{"compound": "tetragonal As2In6P3Sb", "space_group": "P-4m2, no. 115", "system": "at 2 GPa", "method": "GFN1-xTB (tight binding)", "volume [Å³ per atom]": 27.3}
{"compound": "delafossite CuLaO2", "method": "MACE-MPA-0 (machine-learned potential)", "volume [Å³ per atom]": 18.4, "experiment": "volume 18.10 Å³/atom (diffraction)"}
{"compound": "alpha-LiFeO2-type InLiO2", "system": "-1.2% biaxial strain in the (001) plane", "method": "PET-MAD-S 1.6 (machine-learned potential)", "volume [Å³ per atom]": 10.9}
{"compound": "tetragonal CoNiRuSi6", "space_group": "I4mm, no. 107", "method": "SevenNet-0 (machine-learned potential)", "volume [Å³ per atom]": 13.8}
{"compound": "orthorhombic Ag3Li3Sn2", "space_group": "Pmm2, no. 25", "method": "SevenNet-0 (machine-learned potential)", "volume [Å³ per atom]": 18.5}
{"compound": "trigonal MgO6SnZn4", "space_group": "P3m1, no. 156", "method": "DFT-PBE", "volume [Å³ per atom]": 13.3}
{"compound": "tetragonal CO4Sn", "space_group": "I-4, no. 82", "method": "PET-OMAD-S (machine-learned potential)", "volume [Å³ per atom]": 12.4}
{"compound": "TiV2NbO8", "space_group": "Cmmm", "system": "+2.4% biaxial strain in the (100) plane", "method": "MACE-MPA-0 (machine-learned potential)", "volume [Å³ per atom]": 11.5}